Calculated properties

According to DFT-r2SCAN, CuAu-ordered CuInS₂ (P4̄m2) has a max. principal κL (300 K, BTE, r2SCAN) of 10.00 W/m-K. At the DFT-r2SCAN level, Mg₂ZnS₃ (Cmc2₁) (temperature: 300) shows a max. principal κL (300 K, BTE, r2SCAN) of 15.88 W/m-K, an average lattice thermal conductivity κL at 300 K without isotope scattering (Boltzmann transport equation, r2SCAN) of 14.82 W/m-K, a relative weight of four-phonon processes in the scattering of heat-conducting phonons at 300 K (r2SCAN Boltzmann transport) of 9.0 %, a thermal-conductivity-weighted median phonon mean free path at 300 K from r2SCAN BTE calculations of 104.9 nm, a r2SCAN phonon thermal conductivity in the a direction at 300 K from Boltzmann transport theory of 13.11 W/m-K and a b-axis lattice thermal conductivity at 300 K from the Boltzmann transport equation with r2SCAN of 13.69 W/m-K. According to DFT-r2SCAN, chalcopyrite LiAlTe₂ has a max. principal κL (300 K, BTE, r2SCAN) of 8.63 W/m-K and a r2SCAN isotope effect P = (κ_pure − κ_nat)/κ_nat on the lattice thermal conductivity at 300 K of 4.35 %. According to DFT-r2SCAN, AgTa₃O₈ (Ibam) has a max. principal κL (300 K, BTE, r2SCAN) of 3.82 W/m-K. According to DFT-r2SCAN, FeSi-type RuSi has a max. principal κL (300 K, BTE, r2SCAN) of 16.02 W/m-K and a r2SCAN isotope effect P = (κ_pure − κ_nat)/κ_nat on the lattice thermal conductivity at 300 K of 4.2 %. According to r2SCAN+rVV10, InGeSe₃ (R3̄) (temperature: 300, grain: 20) has a max. principal κL (300 K, BTE, r2SCAN) of 4.68 W/m-K, an average lattice thermal conductivity κL at 300 K without isotope scattering (Boltzmann transport equation, r2SCAN) of 3.56 W/m-K, a relative weight of four-phonon processes in the scattering of heat-conducting phonons at 300 K (r2SCAN Boltzmann transport) of 6.0 %, a thermal-conductivity-weighted median phonon mean free path at 300 K from r2SCAN BTE calculations of 48.8 nm, a r2SCAN phonon thermal conductivity in the a direction at 300 K from Boltzmann transport theory of 4.68 W/m-K and a b-axis lattice thermal conductivity at 300 K from the Boltzmann transport equation with r2SCAN of 4.68 W/m-K. According to r2SCAN+rVV10, CdZn4Se5 (I-4) (temperature: 300) has a max. principal κL (300 K, BTE, r2SCAN) of 8.36 W/m-K, an average lattice thermal conductivity κL at 300 K without isotope scattering (Boltzmann transport equation, r2SCAN) of 8.29 W/m-K, a relative weight of four-phonon processes in the scattering of heat-conducting phonons at 300 K (r2SCAN Boltzmann transport) of 15.0 %, a thermal-conductivity-weighted median phonon mean free path at 300 K from r2SCAN BTE calculations of 192.2 nm, a r2SCAN phonon thermal conductivity in the a direction at 300 K from Boltzmann transport theory of 8.36 W/m-K and a b-axis lattice thermal conductivity at 300 K from the Boltzmann transport equation with r2SCAN of 8.36 W/m-K. According to r2SCAN+rVV10, MgCd3Te4 (P-43m) has a max. principal κL (300 K, BTE, r2SCAN) of 4.19 W/m-K. At the DFT-r2SCAN level, Zn₅OSe₄ (I4̄m2) shows a max. principal κL (300 K, BTE, r2SCAN) of 6.77 W/m-K. According to r2SCAN+rVV10, SrTh2Te5 (P21/c) (temperature: 300) has a max. principal κL (300 K, BTE, r2SCAN) of 0.94 W/m-K, an average lattice thermal conductivity κL at 300 K without isotope scattering (Boltzmann transport equation, r2SCAN) of 0.80 W/m-K, a relative weight of four-phonon processes in the scattering of heat-conducting phonons at 300 K (r2SCAN Boltzmann transport) of 8.0 %, a thermal-conductivity-weighted median phonon mean free path at 300 K from r2SCAN BTE calculations of 27.8 nm, a r2SCAN phonon thermal conductivity in the a direction at 300 K from Boltzmann transport theory of 0.68 W/m-K and a b-axis lattice thermal conductivity at 300 K from the Boltzmann transport equation with r2SCAN of 0.94 W/m-K. At the r2SCAN+rVV10 level, Cd5OS4 (I-4m2) shows a max. principal κL (300 K, BTE, r2SCAN) of 5.24 W/m-K. According to r2SCAN+rVV10, B3 MgO has a max. principal κL (300 K, BTE, r2SCAN) of 128.82 W/m-K. According to DFT-r2SCAN, Li₅TaO₅ (C2/m) has a max. principal κL (300 K, BTE, r2SCAN) of 7.82 W/m-K. According to DFT-r2SCAN, stannite-type Cu₂ZnGeTe₄ (temperature: 300) (remark: without scattering by electrons) has a max. principal κL (300 K, BTE, r2SCAN) of 10.73 W/m-K, an average lattice thermal conductivity κL at 300 K without isotope scattering (Boltzmann transport equation, r2SCAN) of 10.46 W/m-K, a r2SCAN phonon thermal conductivity in the a direction at 300 K from Boltzmann transport theory of 10.73 W/m-K, a b-axis lattice thermal conductivity at 300 K from the Boltzmann transport equation with r2SCAN of 10.73 W/m-K and a r2SCAN BTE lattice thermal conductivity along c at 300 K of 9.15 W/m-K. In experiments on Cu2ZnGeTe4 (I-42m), the thermal conductivity is 3.8 W/(m K) (295 K, less the electrons' part, room-temperature lattice conductivity). At the DFT-r2SCAN level, double perovskite Ca₂ScNbO₆ (temperature: 300) shows a max. principal κL (300 K, BTE, r2SCAN) of 5.26 W/m-K, an average lattice thermal conductivity κL at 300 K without isotope scattering (Boltzmann transport equation, r2SCAN) of 5.01 W/m-K, a relative weight of four-phonon processes in the scattering of heat-conducting phonons at 300 K (r2SCAN Boltzmann transport) of 10.4 %, a thermal-conductivity-weighted median phonon mean free path at 300 K from r2SCAN BTE calculations of 26.6 nm, a r2SCAN phonon thermal conductivity in the a direction at 300 K from Boltzmann transport theory of 5.01 W/m-K and a b-axis lattice thermal conductivity at 300 K from the Boltzmann transport equation with r2SCAN of 4.74 W/m-K. At the DFT-r2SCAN level, olivine-type Mg₂SiS₄ (Pnma) shows a max. principal κL (300 K, BTE, r2SCAN) of 6.55 W/m-K.